Simulation summary

Within DFT (r2SCAN), vanadium monoselenide (P6₃/mmc) (-1.6% biaxial strain in the (0001) plane) (remark: not the ground state; without LO-TO splitting) is found to have a top optical phonon of 253 cm-1.
BaLaSn₂O₆ (Fm3̄m) was studied in hybrid DFT (HSE06) (remark: without LO-TO splitting), where its top optical phonon equals 576 cm-1.
Y₂OH₄ (R3̄m) was studied in MACE-MPA-0 (machine-learned potential) (remark: without LO-TO splitting), where its top optical phonon equals 1411 cm-1.
Within vdW-DF-cx, wurtzite indium phosphide (remark: without LO-TO splitting) is found to have a top optical phonon of 324 cm-1. As measured, InP (F-43m) has a highest zone-centre phonon of 304 cm⁻¹ (at room temperature, by Raman scattering, on a single crystal).
Sc₄Se₃SCl₄ (Fmm2) (-1% biaxial strain in the (001) plane) was studied in rVV10 (remark: without LO-TO splitting), where its top optical phonon equals 318 cm-1.
orthorhombic barium disilicide (Pnma) (+0.8% biaxial strain in the (010) plane) was studied in DFT (PBEsol) (remark: without LO-TO splitting), where its top optical phonon equals 485 cm-1. Experiment gives BaSi2 (orthorhombic, Pnma) a highest zone-centre phonon of 486 cm⁻¹ (film, Raman microscopy).
Within PET-OMAD-S (machine-learned potential), orthorhombic nickel germanide (+2% uniaxial strain along [001], other dimensions held) (remark: without LO-TO splitting) is found to have a top optical phonon of 268 cm-1.
Within hybrid DFT (HSE06), ordered Ge₀.₅Sn₀.₅PbC (I4̄m2) (remark: without LO-TO splitting) is found to have a top optical phonon of 591 cm-1.
LaAu2In2 (I4/mmm) was studied in DFT (PBEsol) (remark: without LO-TO splitting), where its top optical phonon equals 158 cm-1.
TaIrRhZn (I4̄m2) was studied in SevenNet-l3i5 (machine-learned potential) (remark: without LO-TO splitting), where its top optical phonon equals 167 cm-1.
titanium orthosilicate (P2/c) was studied in DFT (PBEsol) (remark: without LO-TO splitting), where its top optical phonon equals 841 cm-1.
Within PET-MAD-S 1.6 (machine-learned potential), ordered KLi₂P₀.₅Sb₀.₅ (Pmm2) (remark: without LO-TO splitting) is found to have a top optical phonon of 446 cm-1.
Within DFT (r2SCAN), ordered Ge₀.₅Si₀.₅O₂ (Cmmm) (at 16 GPa) (remark: without LO-TO splitting) is found to have a top optical phonon of 974 cm-1.
Within PET-OMAD-S (machine-learned potential), ordered HgGe₀.₅Si₀.₅Bi₂ (I4̄) (remark: without LO-TO splitting) is found to have a top optical phonon of 272 cm-1.
Ag₂CaCl₄ (C2/m) was studied in r2SCAN+D3(BJ) (remark: without LO-TO splitting), where its top optical phonon equals 243 cm-1.
Within DFT (r2SCAN), Ti₃Co₂Cu (P3̄m1) (remark: without LO-TO splitting) is found to have a top optical phonon of 281 cm-1.
RbBiO₂ (C2/c) was studied in DFT (PBEsol) (remark: without LO-TO splitting), where its top optical phonon equals 532 cm-1.
RbAgTe (P6₃/mmc) was studied in DFT (r2SCAN) (remark: without LO-TO splitting), where its top optical phonon equals 131 cm-1.
1T-Gd₂CCl₂ was studied in SevenNet-l3i5+D3(BJ) (machine-learned potential) (remark: without LO-TO splitting), where its top optical phonon equals 431 cm-1.
Within MACE-MPA-0 (machine-learned potential), ordered Hg₀.₄Mg₀.₆S₀.₆Te₀.₄ (R3m) (remark: without LO-TO splitting) is found to have a top optical phonon of 314 cm-1.
Within DFT (r2SCAN), Mg₂Rh₃In (Cmmm) (-0.75% uniaxial strain along [100]) (remark: without LO-TO splitting) is found to have a top optical phonon of 308 cm-1.
WRuCu2 (Cmcm) was studied in DFT (PBEsol) (remark: without LO-TO splitting), where its top optical phonon equals 248 cm-1.
InAl3Sb4 (P-43m) (at 3 GPa) was studied in DFT (r2SCAN) (remark: without LO-TO splitting), where its top optical phonon equals 344 cm-1.
Within PET-OMAD-S (machine-learned potential), ordered In₀.₅Al₀.₅As₀.₂₅Sb₀.₇₅ (Pmm2) (remark: without LO-TO splitting) is found to have a top optical phonon of 322 cm-1.